When MgSnO2 [P21/m] is calculated with HSE06@PBE, the computed largest energy gap near the Fermi level is 2.982 eV and the computed energy separation between the highest filled and lowest empty states is 2.982 eV.

We ran r2SCAN+rVV10 on P incorporated on the Si sublattice in Ge3Si [C2/m] (1 of 12 replaced) and found that its computed largest energy gap near the Fermi level is 0.515 eV and its computed energy separation between the highest filled and lowest empty states is 0.000 eV.

We ran HSE06@PBE on a neutral Cd-on-Zn antisite in Cd3ZnS3Se [R3m] (32-atom simulation cell) and found that its computed largest energy gap near the Fermi level is 2.030 eV and its computed energy separation between the highest filled and lowest empty states is 2.030 eV.

Experiment gives undoped La2O3 (P-3m1) a band gap of 5.4 eV. We ran hybrid DFT (HSE06) on a neutral O vacancy (4-fold site) in hexagonal La2O3 [P-3m1] (30-atom cell) and found that its computed largest energy gap near the Fermi level is 3.901 eV and its computed energy separation between the highest filled and lowest empty states is 1.145 eV.

Experimentally, NiBr2 (R-3m) has a band gap of 3.5 eV (single crystal, 100 K, photoconductivity). When NiBr2 [R-3m] is calculated with vdW-DF, the computed largest energy gap near the Fermi level is 0.632 eV and the computed energy separation between the highest filled and lowest empty states is 0.632 eV.

We ran DFT-PBEsol on a neutral In monovacancy (site 1 of 2) in ScIn2GaO6 [R3] (40-atom simulation cell) and found that its computed largest energy gap near the Fermi level is 2.069 eV and its computed energy separation between the highest filled and lowest empty states is 0.048 eV.

When Ba incorporated on the La sublattice in KLaTi2O6 [P4/mmm] (1 of 4 replaced) is calculated with HSEsol, the computed largest energy gap near the Fermi level is 3.209 eV and the computed energy separation between the highest filled and lowest empty states is 0.000 eV.

When a neutral Al-on-Sb antisite in Al3As2Sb [I-4m2] (30-atom cell) is calculated with r2SCAN+D4, the computed largest energy gap near the Fermi level is 0.469 eV and the computed energy separation between the highest filled and lowest empty states is 0.354 eV.

Experimentally, undoped GaP (F-43m) has a band gap of 2.26 eV (300 K). When a neutral P-on-Ga antisite in GaP (32-atom simulation cell) is calculated with MS2, the computed largest energy gap near the Fermi level is 0.992 eV and the computed energy separation between the highest filled and lowest empty states is 0.119 eV.

Experimentally, undoped CaF2 (Fm-3m) has an optical gap of 11.2 eV (VUV reflectance). When S incorporated on the F sublattice in fluorite CaF2 (1 of 16 replaced) is calculated with DFT-PBEsol, the computed largest energy gap near the Fermi level is 4.326 eV and the computed energy separation between the highest filled and lowest empty states is 0.698 eV.

We ran PBE0 on Na4PBr [R-3m] (remark: doubtful) and found that its computed largest energy gap near the Fermi level is 1.104 eV.

We ran PBEsol0 on Y3AlN4 [R-3m] and found that its computed largest energy gap near the Fermi level is 1.903 eV and its computed energy separation between the highest filled and lowest empty states is 1.903 eV.

As measured, Ta2O5 (phase not stated) has a band gap of 4.0 eV (n-type). When a neutral O self-interstitial in B-Ta2O5 [C2/c] (28-atom simulation cell) is calculated with r2SCANh, the computed largest energy gap near the Fermi level is 4.178 eV and the computed energy separation between the highest filled and lowest empty states is 4.178 eV.

When GeSi2N4 [P21/m] is calculated with LAK, the computed largest energy gap near the Fermi level is 4.492 eV and the computed energy separation between the highest filled and lowest empty states is 4.492 eV.

When Pb2Mg3As2O2 [I4/mmm] is calculated with r2SCAN+rVV10, the computed largest energy gap near the Fermi level is 0.353 eV and the computed energy separation between the highest filled and lowest empty states is 0.353 eV.

As measured, CsGeI3 (R3m) has a band gap of 1.6 eV. We ran DFT (r2SCAN) on rhombohedral CsGeI3 and found that its computed largest energy gap near the Fermi level is 1.237 eV and its computed energy separation between the highest filled and lowest empty states is 1.237 eV.

When Mo4SSe7 [P3m1] is calculated with DFT (LDA), the computed largest energy gap near the Fermi level is 0.523 eV and the computed energy separation between the highest filled and lowest empty states is 0.523 eV.

Experiment gives Cd0.5Zn0.5S0.5Se0.5 (wurtzite, P63mc) a band gap of 2.43 eV (film, 300 K, optical transmission). When a neutral Cd-on-S antisite in CdZnSSe [P3m1] (36-atom cell) is calculated with HSEsol (remark: doubtful: the step to a band edge, which was taken from another method's bands, may not hold here), the computed largest energy gap near the Fermi level is 1.560 eV.

We ran r2SCAN+D4 on Mg substituting for In in InGaAlP3 [P3m1] (under +1% of biaxial strain in the (0001) plane (on the ordered crystal's own axes), 1 in 4) and found that its computed largest energy gap near the Fermi level is 1.421 eV and its computed energy separation between the highest filled and lowest empty states is 0.000 eV.

We ran HSE06@PBE on a neutral Mg self-interstitial in Mg2HgZn2Te5 [Cm] (30-atom simulation cell) and found that its computed largest energy gap near the Fermi level is 0.879 eV and its computed energy separation between the highest filled and lowest empty states is 0.879 eV.

When Sb incorporated on the Ge sublattice in Na2GeO3 [Cm] (1 of 6 replaced) is calculated with HSE06@PBE, the computed largest energy gap near the Fermi level is 2.605 eV, the computed energy separation between the highest filled and lowest empty states is 1.179 eV, the total magnetic moment per cell is 1 μ_B and the maximum local spin moment is 0.152 μ_B.

Experimentally, Al0.5Ga1.5O3 (alloy, monoclinic beta, C2/m) has a band gap of 5.15 eV (film, XPS energy loss onset). When a neutral O monovacancy (site 6 of 6) in AlGa3O6 [Cm] (30-atom simulation cell) is calculated with revTPSS, the computed largest energy gap near the Fermi level is 2.272 eV and the computed energy separation between the highest filled and lowest empty states is 2.272 eV.

In experiments on Mg0.5Zn0.5O (alloy), the band gap is 4.5 eV (film, metastable solid solution). We ran B3LYP on MgZnO2 [R-3m] and found that its computed largest energy gap near the Fermi level is 4.897 eV and its computed energy separation between the highest filled and lowest empty states is 4.897 eV.

When Ge substituting for Al in Mg2GaAl3O8 [R-3m] (1 in 6) is calculated with DFT (LDA), the computed largest energy gap near the Fermi level is 3.021 eV and the computed energy separation between the highest filled and lowest empty states is 0.000 eV.

When SnGe2SiO8 [C2/m] is calculated with HSE06@PBE, the computed largest energy gap near the Fermi level is 4.123 eV and the computed energy separation between the highest filled and lowest empty states is 4.123 eV.

In experiments on Cs2O (R-3m), the band gap is 2.0 eV (n-type). We ran DFT (LDA) on F substituting for O in anti-CdCl2-type Cs2O [R-3m] (under +2% of biaxial strain in the (0001) plane, 14.3% F) (remark: doubtful: it relaxed to a cell whose proportions differ from the given one's by over 8%) and found that its computed largest energy gap near the Fermi level is 0.346 eV and its computed energy separation between the highest filled and lowest empty states is 0.000 eV.

We ran DFT-PBEsol on Co incorporated on the Cr sublattice in NaLiCr2F8 [Immm] (1 of 6 replaced) (remark: doubtful: the moment doesn't fit the electron count, so bands are partly filled on this k-mesh) and found that its computed largest energy gap near the Fermi level is 1.068 eV and its computed energy separation between the highest filled and lowest empty states is 0.000 eV.

We ran HSE06@PBE on Na2HPO4 [P21] and found that its computed largest energy gap near the Fermi level is 6.839 eV and its computed energy separation between the highest filled and lowest empty states is 6.839 eV.

We ran hybrid DFT (HSE06) on Sb incorporated on the Zn sublattice in calcite-type ZnCO3 (1 of 8 replaced) and found that its computed largest energy gap near the Fermi level is 4.106 eV, its computed energy separation between the highest filled and lowest empty states is 0.000 eV, its total magnetic moment per cell is 1 μ_B and its maximum local spin moment is 0.399 μ_B.

We ran DFT-PBEsol on a neutral Cl monovacancy in Sc2BiO4Cl [P4/mmm] (32-atom simulation cell) and found that its computed largest energy gap near the Fermi level is 1.341 eV and its computed energy separation between the highest filled and lowest empty states is 0.352 eV.

We ran HSEsol on HfZrS3Se [P3m1] and found that its computed largest energy gap near the Fermi level is 1.067 eV and its computed energy separation between the highest filled and lowest empty states is 1.067 eV.

When Pb5S4Se [C2/m] is calculated with HSE06@PBE, the computed largest energy gap near the Fermi level is 0.576 eV and the computed energy separation between the highest filled and lowest empty states is 0.576 eV.